Calculated properties

Crystal, Symmetry, Case, Theory, Calculated band gap [eV], measured
HfSnS₄, C2/m, lattice parameters set to TiSnS₄ values, DFT-LDA, 0.00, -
cubic SrTiO3, Pm-3m, +2.4% uniaxial strain along [111], PBE0, 3.92, "unstrained SrTiO3 (perovskite, Pm-3m): band gap = 3.25 eV (ellipsometry)"